Computed values

Within DFT-PBE, rock-salt YP (Fm-3m) is found to have a density of 4.371 g/cc, an average nearest-neighbor distance ⟨d_NN⟩ of 2.834 angstrom, a cell parameter a of 5.669 angstrom and a mean bond length between the P site and its 6 nearest neighbours of 2.834 angstrom. Experiment gives YP (Fm-3m) a density of 4.32 g/cm³ (X-ray) and a = 5.661 Å (X-ray diffraction).
Within DFT-PBE, CuAu-I ordered InGaAs2 (P-4m2) is found to have a density of 5.213 g/cc, an average nearest-neighbor distance ⟨d_NN⟩ of 2.554 angstrom, a cell parameter a of 4.213 angstrom, a lattice parameter c of 6.000 angstrom and a mean bond length between the In site and its 4 nearest neighbours of 2.655 angstrom.
In4ZnMgO8 (F-43m) (biaxially strained by -3% in the (001) plane) was studied in DFT-PBE, where its density equals 6.241 g/cc, its average nearest-neighbor distance ⟨d_NN⟩ equals 2.071 angstrom, its minimum distance from Mg to its nearest neighbors equals 2.026 angstrom, its maximum distance from Mg to its first-shell neighbors equals 2.026 angstrom and its perpendicular strain ε_⊥ along the (001) normal equals 3.201 %.
Within DFT-PBEsol, V2HgS4 (Fd-3m) is found to have a density of 5.354 g/cc, an average nearest-neighbor distance ⟨d_NN⟩ of 2.421 angstrom, a cell parameter a of 10.22 angstrom and a mean bond length between the V site and its 6 nearest neighbours of 2.410 angstrom.
β-CsCl was studied in DFT-PBE, where its density equals 3.166 g/cc, its average nearest-neighbor distance ⟨d_NN⟩ equals 3.534 angstrom, its cell parameter a equals 7.069 angstrom and its mean bond length between the Cs site and its 6 nearest neighbours equals 3.534 angstrom. In the lab, it shows a density of 3.23 g/cm³ (halite type, high-temperature phase) and a = 7.094 Å (B1, high-temperature form, above 470 C).
Within DFT (r2SCAN), ZrSiO4 (P-6m2) is found to have a density of 2.175 g/cc, an average nearest-neighbor distance ⟨d_NN⟩ of 1.700 angstrom, a cell parameter a of 5.844 angstrom, a lattice parameter c of 9.460 angstrom and a mean bond length between the Zr site and its 4 nearest neighbours of 1.952 angstrom. When ZrSiO4 (zircon, I41/amd) is measured, the density is 4.6 g/cm³ (pycnometry).
Within DFT-PBE, RuZrSr2O6 (I4/m) is found to have a density of 5.809 g/cc, an average nearest-neighbor distance ⟨d_NN⟩ of 2.136 angstrom, a cell parameter a of 5.697 angstrom, a lattice parameter c of 8.164 angstrom and a shortest interatomic distance involving Ru of 1.997 angstrom.
Within PBE+D3(BJ), MgCdTe2 (R3m) is found to have a density of 4.764 g/cc, an average nearest-neighbor distance ⟨d_NN⟩ of 2.782 angstrom, a cell parameter a of 4.489 angstrom, a lattice parameter c of 23.48 angstrom and a mean bond length between the Mg site and its 4 nearest neighbours of 2.893 angstrom.
Within DFT (r2SCAN), Cr3Hf3C4 (P3m1) is found to have a density of 9.509 g/cc, an average nearest-neighbor distance ⟨d_NN⟩ of 2.118 angstrom, a cell parameter a of 3.177 angstrom, a lattice parameter c of 14.78 angstrom and a mean bond length between the Cr site and its 3 nearest neighbours of 2.030 angstrom.
Within PBE+D3(BJ), Mo4S3 (R-3m) is found to have a density of 7.488 g/cc, an average nearest-neighbor distance ⟨d_NN⟩ of 2.431 angstrom, a cell parameter a of 3.056 angstrom, a lattice parameter c of 39.48 angstrom and an average distance from the S site to the atoms in its nearest-neighbour shell of 2.477 angstrom.
SnHfSe4 (P2/m) was studied in PBE+D3(BJ), where its density equals 6.744 g/cc, its average nearest-neighbor distance ⟨d_NN⟩ equals 2.687 angstrom, its cell parameter a equals 6.025 angstrom, its unit-cell parameter b equals 3.759 angstrom, its lattice parameter c equals 6.668 angstrom and its angle between the a and c axes of the conventional cell equals 91.65 degrees.
Within DFT-PBEsol, BiIn (P4/mmm) is found to have a density of 9.393 g/cc, an average nearest-neighbor distance ⟨d_NN⟩ of 3.400 angstrom, a cell parameter a of 3.400 angstrom, a lattice parameter c of 4.953 angstrom and a mean bond length between the Bi site and its 14 nearest neighbours of 3.630 angstrom.